InGa2AlO6 (space group R3), +2% uniaxial strain along [0001]; DFT-PBE; energy relative to the unstrained cell: 2.741 meV/atom; uniaxial stress, positive in tension: 4.824 GPa
ordered Mg0.5Zn0.5GeO3 (space group R3), in the MgZnSn2O6 lattice; DFT-PBEsol; shear modulus (Hill average): 31.44 GPa; Young's modulus (Hill average): 67.52 GPa; elastic constant C11: 191.1 GPa; elastic constant C12: 68.02 GPa; elastic constant C13: -21.38 GPa
TaSbO5 (space group I4mm); PET-OMAD-S+D3(BJ) (machine-learned potential); lowest optical phonon at the zone centre (negative if imaginary): -146.3 cm⁻¹
cubic Si3N4; PBE+D2 (remark: doubtful: it includes the strain energy of another functional's geometry); formation energy: -1.1 eV/atom [observed: formation enthalpy = -776 kJ/mol (powder, oxide melt drop solution calorimetry)]
HfW2CN2 (space group P3m1), pressurized to 2 GPa; DFT-PBE; density of states within about 0.4 eV of the Fermi level: 0.452 states/eV per atom
MnCoNi2 (space group Pmmm), -1.6% (001) biaxial strain; MEAM (force field) (remark: not the ground state); volume: 11 Å³/atom
NiHf2 (space group Fm-3m); DFT-PBEsol (remark: without LO-TO splitting); highest zone-center phonon: 185 cm-1
Ge2SiN4 (space group Cc); HSE06@PBE; computed smallest direct gap: 3.801 eV
Fe3Co3Pb2C2 (space group P-4m2); PET-OMat-S (machine-learned potential); lowest optical phonon at the zone centre (negative if imaginary): 76.54 cm⁻¹
ordered AlP0.75As0.25 (space group Cm), +3.6% (001) biaxial strain, out-of-plane dimension fixed; GW (G0W0 from PBE); computed band gap: 2.1 eV
EuGe2-type CaSi2, -2.25% (11-20) biaxial strain; DFT (LDA) (remark: doubtful); energy relative to the unstrained cell: 8.365 meV/atom
Al2PAs (space group P3m1); DFT-PBE; computed band gap: 1.7 eV
Fe3CoPdNi (space group Cm); EAM (force field); volume: 12 Å³/atom
MnCoNiPb (space group F-43m); DFT-PBE; formation energy: 0.2 eV/atom
HfMnGe (space group P-62m), +1.5% uniaxial strain along [0001], other dimensions held; WC (remark: doubtful: the result may owe much to the strain of another method's geometry); magnetic moment: 0.6 μB/atom
CdZnTe2 (space group R3m), +1.2% shear strain between [1-100] and [0001]; HSE06@PBE; computed smallest direct gap: 1.518 eV
ordered W0.5Mo0.5N (space group P3m1); DFT-PBE; bulk modulus: 279 GPa
Na2PtCrF7 (space group Cc); PBE+U; volume: 14 Å³/atom
orthorhombic InS (space group Pnnm), +4.5% shear strain between [100] and [001]; SevenNet-0 (machine-learned potential) (remark: doubtful: it relaxed to a cell whose proportions differ from the given one's by over 8%); lowest optical phonon at the zone centre (negative if imaginary): 27.09 cm⁻¹
Mo2BC (space group I-4m2); TPSS; density of states within about 0.2 eV of the Fermi level: 0.449 states/eV per atom
ordered VW0.5Mo0.5S4 (space group P3m1); PBE+D3(BJ); volume: 17 Å³/atom
Cd5HgS6 (space group Cm); PBE0@PBE; computed smallest direct gap: 2.419 eV
CoBi2Te4 (space group R-3m); DFT (LDA); density of states within about 0.2 eV of the Fermi level: 0.567 states/eV per atom; largest spin moment on one atom: 0.000 μB
NbP (space group I4_1md); DFT-PBE; volume: 16 Å³/atom
ordered In0.5Ga0.5P0.5As0.5 (space group R3m); hybrid DFT (HSE06); computed smallest direct gap: 0.720 eV
BaSrHf2O6 (space group Fm-3m); DFT (r2SCAN) (remark: doubtful: the cell's symmetry or starting geometry may have kept it from a lower structure); computed smallest direct gap: 4.279 eV
ordered Zr0.5Hf0.5C (space group P4/mmm); PET-OMAD-S (machine-learned potential); volume: 12 Å³/atom
CrCoBr4 (space group Cmmm), pressurized to 6 GPa; DFT-PBEsol; volume: 20 Å³/atom
MgZn5O6 (space group P31m); DFT-PBE; electron effective mass: 0.19 m_e
cubic LiRhO2; revPBE; lowest optical phonon at the zone centre (negative if imaginary): 166.0 cm⁻¹
Li2FeSi2O6 (space group C2/c); PBE+U; largest spin moment on one atom: 3.730 μB
Sn5Si2C (space group P3m1); DFT-PBEsol; computed band gap: 0.0 eV